RuSZr [F-43m] was studied in SCAN+rVV10, where its average volume per atom equals 17.3 Å³ per atom.

Within r2SCAN, C15 CaAl2 [Fd-3m] is found to have an average volume per atom of 21.2 Å³ per atom. In the lab, it shows a volume of 21.49 Å³/atom (diffraction).